Calculated properties

When tetragonal N1 Nb1 Zr1 (#129) is calculated with r²SCAN, quasi-harmonic to first order, the mean linear thermal expansion at 300 K by r2SCAN is 5.5 10⁻⁶/K, the mean linear thermal expansion from 300 to 1000 K by r2SCAN is 6.2 10⁻⁶/K, the mean Grüneisen parameter at 300 K by r2SCAN is 1.37 and the thermal pressure coefficient at 300 K by r2SCAN is 3.35 MPa/K.
We ran r²SCAN, quasi-harmonic to first order on orthorhombic LaInO3 (Pnma) and found that its mean linear thermal expansion at 300 K by r2SCAN is 7.8 10⁻⁶/K, its mean linear thermal expansion from 300 to 1000 K by r2SCAN is 8.9 10⁻⁶/K, its mean Grüneisen parameter at 300 K by r2SCAN is 1.48 and its thermal pressure coefficient at 300 K by r2SCAN is 3.63 MPa/K. As measured, LaInO3 (Pnma) has a linear thermal expansion coefficient of 8.4 10⁻⁶/K (polycrystal, 300 to 1100 K, quartz dilatometer).
When hexagonal Al1 N3 Sc4 (#194) is calculated with r²SCAN, quasi-harmonic to first order, the mean linear thermal expansion at 300 K by r2SCAN is 8.4 10⁻⁶/K, the mean linear thermal expansion from 300 to 1000 K by r2SCAN is 9.7 10⁻⁶/K, the mean Grüneisen parameter at 300 K by r2SCAN is 1.50 and the thermal pressure coefficient at 300 K by r2SCAN is 3.60 MPa/K.
We ran r²SCAN, quasi-harmonic to first order on SrCu3Sn4O12 (Im-3) and found that its mean linear thermal expansion at 300 K by r2SCAN is 6.0 10⁻⁶/K, its mean linear thermal expansion from 300 to 1000 K by r2SCAN is 7.4 10⁻⁶/K, its mean Grüneisen parameter at 300 K by r2SCAN is 1.23 and its thermal pressure coefficient at 300 K by r2SCAN is 3.45 MPa/K.
When BaY2O4 (Pnma) is calculated with r²SCAN, quasi-harmonic to first order, the mean linear thermal expansion at 300 K by r2SCAN is 9.6 10⁻⁶/K, the mean linear thermal expansion from 300 to 1000 K by r2SCAN is 10.6 10⁻⁶/K, the mean Grüneisen parameter at 300 K by r2SCAN is 1.55 and the thermal pressure coefficient at 300 K by r2SCAN is 3.47 MPa/K. In experiments on it, the linear thermal expansion coefficient is 10.8 10⁻⁶/K (polycrystal, 88% dense, 300 to 1000 K, dilatometry).
When CaHfN2 (R-3m) is calculated with r²SCAN, quasi-harmonic to first order, the mean linear thermal expansion at 300 K by r2SCAN is 8.7 10⁻⁶/K, the mean linear thermal expansion from 300 to 1000 K by r2SCAN is 9.9 10⁻⁶/K, the mean Grüneisen parameter at 300 K by r2SCAN is 1.85 and the thermal pressure coefficient at 300 K by r2SCAN is 4.64 MPa/K.
We ran r²SCAN, quasi-harmonic to first order on pyroxene CaZnGe2O6 and found that its mean linear thermal expansion at 300 K by r2SCAN is 10.1 10⁻⁶/K, its mean linear thermal expansion from 300 to 1000 K by r2SCAN is 11.5 10⁻⁶/K, its mean Grüneisen parameter at 300 K by r2SCAN is 1.18 and its thermal pressure coefficient at 300 K by r2SCAN is 3.07 MPa/K.
When ZrSiS (P4/nmm) is calculated with r²SCAN, quasi-harmonic to first order, the mean linear thermal expansion at 300 K by r2SCAN is 8.4 10⁻⁶/K, the mean linear thermal expansion from 300 to 1000 K by r2SCAN is 9.2 10⁻⁶/K, the mean Grüneisen parameter at 300 K by r2SCAN is 1.54, the thermal pressure coefficient at 300 K by r2SCAN is 3.28 MPa/K, the thermal expansion along a at 300 K by r2SCAN is 7.6 10⁻⁶/K and the thermal expansion along b at 300 K by r2SCAN is 7.6 10⁻⁶/K.
We ran r²SCAN, quasi-harmonic to first order on tetragonal O4 Ru1 Sr1 (#88) and found that its mean linear thermal expansion at 300 K by r2SCAN is 8.9 10⁻⁶/K, its mean linear thermal expansion from 300 to 1000 K by r2SCAN is 9.9 10⁻⁶/K, its mean Grüneisen parameter at 300 K by r2SCAN is 0.84 and its thermal pressure coefficient at 300 K by r2SCAN is 1.88 MPa/K.
We ran r²SCAN, quasi-harmonic to first order on hexagonal Se1 V1 (#194) and found that its mean linear thermal expansion at 300 K by r2SCAN is 11.0 10⁻⁶/K, its mean linear thermal expansion from 300 to 1000 K by r2SCAN is 11.6 10⁻⁶/K, its mean Grüneisen parameter at 300 K by r2SCAN is 1.30 and its thermal pressure coefficient at 300 K by r2SCAN is 2.72 MPa/K.
When orthorhombic Al1 O3 Y1 (#62) is calculated with r²SCAN, quasi-harmonic to first order, the mean linear thermal expansion at 300 K by r2SCAN is 6.9 10⁻⁶/K, the mean linear thermal expansion from 300 to 1000 K by r2SCAN is 8.7 10⁻⁶/K, the mean Grüneisen parameter at 300 K by r2SCAN is 1.44 and the thermal pressure coefficient at 300 K by r2SCAN is 4.23 MPa/K. Experimentally, Al1 O3 Y1 (Pnma) has a linear thermal expansion coefficient of 9 10⁻⁶/K (perovskite, single crystal).
When cubic Lu2 O7 Sn2 (#227) is calculated with r²SCAN, quasi-harmonic to first order, the mean linear thermal expansion at 300 K by r2SCAN is 9.2 10⁻⁶/K, the mean linear thermal expansion from 300 to 1000 K by r2SCAN is 10.3 10⁻⁶/K, the mean Grüneisen parameter at 300 K by r2SCAN is 2.00 and the thermal pressure coefficient at 300 K by r2SCAN is 5.16 MPa/K. When it is measured, the linear thermal expansion coefficient is 8.97 10⁻⁶/K (powder, 298 to 1273 K, high-temperature X-ray diffraction).
We ran r²SCAN, quasi-harmonic to first order on cubic Ho1 In1 (#221) and found that its mean linear thermal expansion at 300 K by r2SCAN is 15.0 10⁻⁶/K, its mean linear thermal expansion from 300 to 1000 K by r2SCAN is 15.5 10⁻⁶/K, its mean Grüneisen parameter at 300 K by r2SCAN is 1.76 and its thermal pressure coefficient at 300 K by r2SCAN is 2.81 MPa/K.
We ran r²SCAN, quasi-harmonic to first order on In2TiO5 (Pnma) and found that its mean linear thermal expansion at 300 K by r2SCAN is 6.2 10⁻⁶/K, its mean linear thermal expansion from 300 to 1000 K by r2SCAN is 7.5 10⁻⁶/K, its mean Grüneisen parameter at 300 K by r2SCAN is 1.22 and its thermal pressure coefficient at 300 K by r2SCAN is 3.29 MPa/K.
When orthorhombic Mo3 Rh1 Ta4 (#47) is calculated with r²SCAN, quasi-harmonic to first order, the mean linear thermal expansion at 300 K by r2SCAN is 5.7 10⁻⁶/K, the mean linear thermal expansion from 300 to 1000 K by r2SCAN is 6.0 10⁻⁶/K, the mean Grüneisen parameter at 300 K by r2SCAN is 1.71 and the thermal pressure coefficient at 300 K by r2SCAN is 4.13 MPa/K.
When orthorhombic Bi1 Ga1 O3 (#54) is calculated with r²SCAN, quasi-harmonic to first order, the mean linear thermal expansion at 300 K by r2SCAN is 5.5 10⁻⁶/K, the mean linear thermal expansion from 300 to 1000 K by r2SCAN is 6.6 10⁻⁶/K, the mean Grüneisen parameter at 300 K by r2SCAN is 0.61 and the thermal pressure coefficient at 300 K by r2SCAN is 1.44 MPa/K.
We ran r²SCAN, quasi-harmonic to first order on zircon-type LuVO4 (I41/amd) and found that its mean linear thermal expansion at 300 K by r2SCAN is 3.8 10⁻⁶/K, its mean linear thermal expansion from 300 to 1000 K by r2SCAN is 4.8 10⁻⁶/K, its mean Grüneisen parameter at 300 K by r2SCAN is 0.70, its thermal pressure coefficient at 300 K by r2SCAN is 1.67 MPa/K, its thermal expansion along a at 300 K by r2SCAN is 1.2 10⁻⁶/K and its thermal expansion along b at 300 K by r2SCAN is 1.2 10⁻⁶/K. In experiments on LuVO4 (I41/amd), the linear thermal expansion coefficient is 6.34 10⁻⁶/K (zircon, 298 to 1273 K, average over axes, high-temperature XRD) and the linear thermal expansion coefficient is 3.6 10⁻⁶/K (in the basal plane, 298 to 1273 K, high-temperature powder XRD).
We ran r²SCAN, quasi-harmonic to first order on rhombohedral C2 Nb1 Sc1 (#166) and found that its mean linear thermal expansion at 300 K by r2SCAN is 7.0 10⁻⁶/K, its mean linear thermal expansion from 300 to 1000 K by r2SCAN is 8.4 10⁻⁶/K, its mean Grüneisen parameter at 300 K by r2SCAN is 1.87 and its thermal pressure coefficient at 300 K by r2SCAN is 4.81 MPa/K.
When YZr3N4 (C2/m) is calculated with r²SCAN, quasi-harmonic to first order, the mean linear thermal expansion at 300 K by r2SCAN is 6.9 10⁻⁶/K, the mean linear thermal expansion from 300 to 1000 K by r2SCAN is 8.1 10⁻⁶/K, the mean Grüneisen parameter at 300 K by r2SCAN is 1.80 and the thermal pressure coefficient at 300 K by r2SCAN is 4.79 MPa/K.
We ran r²SCAN, quasi-harmonic to first order on monoclinic Bi8 Ca8 Ga1 Se32 Y7 (#8) and found that its mean linear thermal expansion at 300 K by r2SCAN is 12.2 10⁻⁶/K, its mean linear thermal expansion from 300 to 1000 K by r2SCAN is 12.6 10⁻⁶/K, its mean Grüneisen parameter at 300 K by r2SCAN is 1.00 and its thermal pressure coefficient at 300 K by r2SCAN is 1.38 MPa/K.
We ran r²SCAN, quasi-harmonic to first order on Sr4PtO6 (R-3c) and found that its mean linear thermal expansion at 300 K by r2SCAN is 11.7 10⁻⁶/K, its mean linear thermal expansion from 300 to 1000 K by r2SCAN is 12.8 10⁻⁶/K, its mean Grüneisen parameter at 300 K by r2SCAN is 1.53 and its thermal pressure coefficient at 300 K by r2SCAN is 3.56 MPa/K.
We ran r²SCAN, quasi-harmonic to first order on trigonal Hf2 N3 Y1 (#164) and found that its mean linear thermal expansion at 300 K by r2SCAN is 6.7 10⁻⁶/K, its mean linear thermal expansion from 300 to 1000 K by r2SCAN is 7.8 10⁻⁶/K, its mean Grüneisen parameter at 300 K by r2SCAN is 1.76 and its thermal pressure coefficient at 300 K by r2SCAN is 4.72 MPa/K.
We ran r²SCAN, quasi-harmonic to first order on tetragonal Mg2 Si2 Sm1 (#123) and found that its mean linear thermal expansion at 300 K by r2SCAN is 12.7 10⁻⁶/K, its mean linear thermal expansion from 300 to 1000 K by r2SCAN is 13.6 10⁻⁶/K, its mean Grüneisen parameter at 300 K by r2SCAN is 1.49 and its thermal pressure coefficient at 300 K by r2SCAN is 2.72 MPa/K.
When 211 MAX phase Cr2AlC is calculated with r²SCAN, quasi-harmonic to first order, the mean linear thermal expansion at 300 K by r2SCAN is 9.3 10⁻⁶/K, the mean linear thermal expansion from 300 to 1000 K by r2SCAN is 11.1 10⁻⁶/K, the mean Grüneisen parameter at 300 K by r2SCAN is 1.51 and the thermal pressure coefficient at 300 K by r2SCAN is 4.36 MPa/K. Measurements on it find a linear thermal expansion coefficient of 12.8 10⁻⁶/K (211 MAX phase, polycrystal, dilatometry).